Calculated properties

## WMo (space group R-3m)
optB88-vdW results
remark: doubtful: it includes the strain energy of another functional's geometry
ΔE relative to Cmm2: 377.6 meV per atom

## ordered K₀.₅Li₀.₅TaO₃ (space group No. 146)
DFT-PBEsol results
remark: without LO-TO splitting
maximum zone-center phonon frequency (no LO-TO splitting): 771 cm^-1

## 3R-tungsten diselenide
rev-vdW-DF2 results
C33: 44.54 GPa
C44: 15.61 GPa
VRH Poisson's ratio: 0.212

## TaNbO4 (space group Cmmm), at 6 GPa
r²SCAN+rVV10 results
calculated Eg: 0.00 eV

## LiFe₂P₂O₈ (space group No. 8)
PBE+U results
highest spin moment of any atom: 4.340 μB

## CaIn (space group No. 221), +2% strain along the [111] axis, no transverse cell relaxation
LAK results
density of states N(E) averaged over approximately EF ± 0.2 eV: 0.435 states/eV per atom
Fermi-surface average of vF: 9.795 10⁵ m/s

## TiNiSi (space group No. 216)
revPBE results
volume per atom: 14.7 Å3/atom
experimental value: TiNiSi (Pnma): volume 13.19 Å³/atom (diffraction)

## Zn3S2Se (space group P3m1), at 6 GPa
HSE06@PBE results
calculated minimum direct energy gap: 3.006 eV

## bismuth fluoride (space group No. 194)
HSE06@PBE results
calculated Eg: 6.64 eV

## BaPbSr₂Hf₄O₁₂ (space group No. 139), at 5 GPa
PET-MAD-S 1.6+D3(BJ) (machine-learned potential) results
volume per atom: 13.6 Å3/atom

## SrTi3O6 (space group R32)
DFT-PBEsol results
remark: doubtful
highest spin moment of any atom: 0.701 μB

## Ir₂Al₉ (space group No. 14), uniaxial strain ∥ [001]: -1.2%
DFT (LDA) results
density of states N(E) averaged over approximately EF ± 0.4 eV: 0.223 states/eV per atom